First-principles data

PBE predicts that Co$_2$GaAl [P4/mmm] ((110) in-plane biaxial strain of +2%) has a volume of 12.2 Å³ per atom.
MACE-MPA-0 (machine-learned potential) predicts that CuAuSn$_6$Bi$_2$ [C2] has an energy of formation of 0.00 eV per atom.
SevenNet-l3i5 (machine-learned potential) gives TiMoCo$_4$ [P$\bar{6}$m2] (+2.4% [0001]/[1$\bar{1}$00] shear strain) an energy relative to the unstrained cell of 0.950 meV/atom and a shear stress of 1.045 GPa.
PBE predicts that Bi$_2$MnAlO$_6$ [P4/mmm] (P = 8 GPa) has a density of states within about 0.2 eV of the Fermi level of 0.187 states/eV per atom, a spin polarisation near the Fermi level of -16.00 % and a largest spin moment on one atom of 2.875 μB.
HSE06+D3(BJ)-ATM gives ScLuO3 [R-3c] a computed smallest direct gap of 4.752 eV.
PBE0@PBE predicts that MoSSe [P$\bar{6}$m2] (under uniaxial strain of +1% in the [0001] direction, other dimensions fixed) has a computed smallest direct gap of 2.179 eV.
rev-vdW-DF2 gives fluorite-type zirconium(II) hydride a density of states within about 0.2 eV of the Fermi level of 0.462 states/eV per atom and a mean Fermi velocity of 2.595 10⁵ m/s.
SCAN predicts that HfZrTi2Si8 [Amm2] has a density of states within about 0.4 eV of the Fermi level of 0.246 states/eV per atom.
PBE0@PBE predicts that niobia (Nb$_2$O$_5$) [P2/m] has a computed smallest direct gap of 4.930 eV. In the lab, Nb2O5 (orthorhombic, Pbam) shows a band gap of 3.5 eV.
r2SCAN+rVV10 gives indium(III) antimonide (InSb) [P4/nmm] a volume of 28.9 Å³ per atom. When InSb (F-43m) is measured, the volume is 34.12 Å³/atom (diffraction).
PBEsol predicts that B2NP [P3m1] has a lowest optical phonon at the zone centre (negative if imaginary) of 266.3 cm⁻¹.
PBEsol gives LiCd5O3F5 [R3m] (-0.5% biaxial strain in the (0001) plane) a lattice constant a of 6.663 Å, a lattice constant c of 16.20 Å, a density of 5.694 g/cm³, a mean distance to the nearest neighbour of 2.141 Å, a shortest distance from O to its first shell of neighbours of 2.125 Å and a longest distance from O to its first shell of neighbours of 2.236 Å.
GFN1-xTB (tight binding) predicts that Sn2GeSi [Pmm2] (-0.75% uniaxial strain along [100]) has an energy relative to the unstrained cell of 0.374 meV/atom and a uniaxial stress, positive in tension of -0.429 GPa.
PBEsol predicts that HfTi3O8 [Immm] (+0.75% biaxial strain in the (001) plane) has a volume of 11.0 Å³ per atom.
PBE gives rock-salt TiN [Fm-3m] (remark: without LO-TO splitting) a top optical phonon of 506 cm⁻¹.
PBEsol gives a sheet of NbWS2Te2 an energy of formation of -0.59 eV per atom.
GLLB-SC gives AgNCO [R3m] a hole mass (harmonic mean over directions) of 1.156 m_e.
PBEsol gives Al4SbAs3 [P-43m] an energy of formation of -0.33 eV per atom.
LDA gives PbGe2C [R3m] (-0.8% biaxial strain in the (11-20) plane) a volume of 19.2 Å³ per atom.
SevenNet-0 (machine-learned potential) gives CoNiCu$_2$ [Imm2] (remark: without LO-TO splitting) a top optical phonon of 258 cm⁻¹.
AM05 predicts that Mg$_2$Zn$_5$O$_7$ [R3m] (P = 16 GPa) has a computed smallest direct gap of 1.170 eV.
rev-vdW-DF2 gives MgGeO$_2$ [P4/nmm] (constrained to the MgSnO$_2$ lattice) a computed smallest direct gap of 0.961 eV.
PBEsol predicts that Pb$_2$ScVO$_6$ [Amm2] has a hole mass (harmonic mean over directions) of 0.536 m_e, a shear modulus (Hill average) of 35.69 GPa, a Young's modulus (Hill average) of 93.74 GPa, a Poisson's ratio (Hill average) of 0.313 and a longitudinal speed of sound in a polycrystal of 4.184 km/s.
LDA gives L12-ordered Cu$_3$Ag ((001) in-plane biaxial strain of -2%) a density of states within about 0.2 eV of the Fermi level of 0.276 states/eV per atom.